Calculated properties

Within PET-OMat-S (machine-learned potential), SbS (space group P6_3/mmc, no. 194) is found to have a compression modulus of 66 GPa. Cr3Al2B2 (chromium aluminum boride) (space group Cmmm, no. 65) (+2% (001) biaxial strain) was studied in r2SCAN (remark: not the ground state), where its cell volume per atom equals 10.9 Å^3/atom. Within HSE03, the Nb-Mo compound Nb2Mo3 (space group R-3m, no. 166) is found to have a cell volume per atom of 16.3 Å^3/atom. Within PBEsol, PdPt2NiGe2 (space group P3m1) (-1.5% uniaxial strain along [1-100]) is found to have a cell volume per atom of 14.7 Å^3/atom. guanajuatite (Bi2Se3) (-1.5% (001) biaxial strain) was studied in GFN1-xTB (tight binding) (remark: doubtful: it relaxed to a cell whose proportions differ from the given one's by over 8%), where its energy relative to the unstrained structure equals 3.494 meV atom⁻¹ and its ⟨σ_∥⟩ (tension positive) equals -1.507 GPa. ordered Cd0.5Zn0.5Te (space group P-4m2, no. 115) (uniaxially strained by +3% along [110], zero transverse strain) was studied in GLLB-SC, where its hole effective mass (harmonic mean over directions) equals 0.200 m_0. Within MACE-MPA-0 (machine-learned potential), Mg2AuAlTe4 (magnesium gold aluminum telluride) (space group I-42m, no. 121) (remark: without LO-TO splitting) is found to have a maximum zone-center phonon frequency (no LO-TO splitting) of 273 cm-1. CaVAsO6 (space group P312, no. 149) was studied in r²SCAN+rVV10, where its calculated band gap equals 1.95 eV. Within MACE-MPA-0 (machine-learned potential), the Fe-Pt compound Fe3Pt2 (space group P-3m1, no. 164) is found to have a G_H of 22.65 GPa, a polycrystalline Young's modulus (Hill) of 65.04 GPa, an elastic modulus C11 of 216.7 GPa, an elastic modulus C12 of 163.2 GPa, an elastic modulus C13 of 112.6 GPa and an elastic modulus C33 of 313.0 GPa. Within PBEsol, Sr2Mn3Bi2O2 (strontium manganese bismuth oxide) (space group I4/mmm, no. 139) (spin-paired calculation) is found to have an electronic DOS in a window of about ±0.4 eV centered on the Fermi energy of 1.120 states/eV per atom. Within RS-DDH, GeH4 (space group P2_12_12_1, no. 19) is found to have a strong-absorption onset (α = 10 μm⁻¹) of 9.139 eV, a 589 nm reflectivity of 4.573 %, an index of refraction n for 589 nm light of 1.544, an absorption index k at 589 nm of 0.000, an index of refraction n for 193 nm light of 1.721 and an absorption index k at 193 nm of 0.000. Within HSE06, Rb3CoH6 (rubidium cobalt hydride) (space group Fm-3m, no. 225) is found to have a calculated smallest direct gap of 4.442 eV, a G_H of 14.71 GPa, a polycrystalline Young's modulus (Hill) of 36.80 GPa, an elastic modulus C11 of 50.03 GPa, an elastic modulus C12 of 11.93 GPa and an elastic modulus C44 of 12.36 GPa. Within BEEF-vdW, Mg2Al2MnS6 (magnesium aluminum manganese sulfide) (space group C2/m, no. 12) is found to have a cell volume per atom of 18.3 Å^3/atom. Within PBEsol, TiTe3 (titanium telluride) (space group P4/mmm, no. 123) (+2% (110) biaxial strain) is found to have a magnetic moment of 0.47 μB/atom. Within PET-OMAD-S (machine-learned potential), Zr2TiCN2 (space group P3m1, no. 156) (+2.4% shear deformation between [0001] and [1-100]) is found to have an energy relative to the unstrained structure of 3.713 meV atom⁻¹ and a shearing stress (τ) of 4.335 GPa. CrMoP2 (space group P-6m2) (P-6m2 order with 19% unlike pairs) was studied in PBEsol, where its cell volume per atom equals 13.0 Å^3/atom. Cu2CdSnTe4 (space group Ama2) was studied in r2SCAN, where its cell volume per atom equals 30.2 Å^3/atom. Within rev-vdW-DF2, ordered Ga0.5Al0.5Se (space group P-6m2, no. 187) (at the lattice parameters of GaAlTe2) (remark: doubtful: the gap is so narrow that the bands may be crossed or inverted) is found to have a calculated smallest direct gap of 0.156 eV. Within HSE06, InAl2As3 (space group Cm) (Cm order) is found to have a calculated band gap of 1.91 eV. the Au-Li compound Au7Li (space group I4/mmm, no. 139) was studied in HSE06 (remark: without LO-TO splitting), where its maximum zone-center phonon frequency (no LO-TO splitting) equals 294 cm-1. fluorite-type SnO2 was studied in r2SCAN, where its ΔE relative to Pbcn equals 260.8 meV atom⁻¹. Within r2SCAN, W2Fe3Si (tungsten iron silicide) (space group P6_3/mmc, no. 194) (ferromagnetic alignment) is found to have a magnetic moment of 1.25 μB/atom. Mn2AlAu (space group P4/mmm) (on the lattice of Mn2AlZn) was studied in PBEsol+DMFT, where its maximum dynamically screened moment of a d shell in the paramagnetic state equals 2.508 μ_B and its maximum equal-time d-shell moment equals 2.949 μ_B. Within HSE06, BaBe2ZnB2O6F2 (space group P-3, no. 147) (under an applied pressure of 8 GPa) is found to have a lattice constant a of 4.550 angstrom, a c lattice constant of 7.348 angstrom, a crystal density of 4.742 g/cc, a mean nearest-neighbour (NN) spacing of 1.578 angstrom, a shortest Ba–neighbor distance in the first coordination shell of 2.655 angstrom and a first-shell Ba bond distance (max.) of 2.894 angstrom. When BaBe2ZnB2O6F2 (P-3) at ambient pressure is measured, a = 4.6, c = 7.704 Å (293 K, X-ray diffraction). Gd2Pt5Si2 (gadolinium platinum silicide) (space group P4/mmm, no. 123) was studied in HSE06, where its minimum optical phonon frequency ω_min at the Γ point (imaginary modes negative) equals 71.68 cm-1. Fe3B (iron boride) (space group I-42m, no. 121) (+3% (001) biaxial strain) was studied in r2SCAN, where its electronic DOS in a window of about ±0.4 eV centered on the Fermi energy equals 0.569 states/eV per atom, its degree of spin polarisation around E_F equals -34.75 % and its maximum site-projected spin moment equals 2.534 μ_B. Within MACE-MPA-0 (machine-learned potential), Sr2LaTaO6 (strontium lanthanum tantalum oxide) (space group C2/m, no. 12) is found to have a minimum optical phonon frequency ω_min at the Γ point (imaginary modes negative) of 41.36 cm-1. Within PET-OMat-S (machine-learned potential), ZrS (zirconium sulfide) (space group P6_3/mmc, no. 194) is found to have a G_H of 105.5 GPa, a polycrystalline Young's modulus (Hill) of 251.2 GPa, a ΔE relative to P4/nmm of -131.5 meV atom⁻¹, a VRH Poisson's ratio of 0.191, a longitudinal sound velocity v_l (polycrystalline) of 6.909 km/s and a transverse elastic wave velocity in the polycrystal of 4.270 km/s. Within ωB97X, Ba3ZnP2O (space group P4/mmm, no. 123) (under an applied pressure of 3 GPa) is found to have a calculated smallest direct gap of 5.617 eV. the Pd-Au-Cu-Sn compound Pd2AuCuSn4 (space group P312, no. 149) was studied in LDA (remark: doubtful: it includes the strain energy of another functional's geometry), where its ΔE_f equals -0.28 eV/atom. GdMnRuGe2 (gadolinium manganese ruthenium germanide) (space group I-4m2, no. 119) (+2% (001) biaxial strain) was studied in PET-OMat-S (machine-learned potential), where its energy relative to the unstrained structure equals 6.420 meV atom⁻¹ and its ⟨σ_∥⟩ (tension positive) equals 2.803 GPa. Within r2SCAN, CaV2O4 (calcium vanadium oxide) (space group Fd-3m, no. 227) is found to have a magnetic moment of 0.57 μB/atom.